According to r2SCAN+D3(BJ), Hf2Ti2SnS10 [C2/m] (+1.6% biaxial strain in the (100) plane) has an average volume per atom of 22 Å^3/atom.
At the r2SCAN+D3(BJ) level, O$_{10}$Ti$_4$Zr [P$\bar{3}$m1] shows an average volume per atom of 12 Å^3/atom.
At the HSE level, AlKSe$_2$ [I4/mcm] ((001) in-plane biaxial strain of +2.4%) shows an average volume per atom of 28 Å^3/atom.
According to GGA-PBEsol, CuSn$_4$ [P3$_1$21] has an average volume per atom of 24 Å^3/atom.
According to GGA-PBEsol, MnFe2Pt2Pd5 [P4mm] (-1.6% biaxial strain in the (001) plane) has an average volume per atom of 14 Å^3/atom.
According to DFT-LDA, Ba$_4$SSe$_3$ [Cmmm] has an average volume per atom of 34 Å^3/atom.
At the PET-OMat-S+D3(BJ) (machine-learned potential) level, C$_6$H$_6$S$_6$ [P2$_1$/c] (+2.4% strain applied along the [010] axis) shows an average volume per atom of 13 Å^3/atom. Experiment gives unstrained C6H6S6 (P21/c) a volume of 13.81 Å³/atom (293 K, diffraction).
According to r²SCAN, zinc orthovanadate (Zn$_3$V$_2$O$_8$) [R$\bar{3}$m] ((0001) in-plane biaxial strain of +1%) has an average volume per atom of 11 Å^3/atom.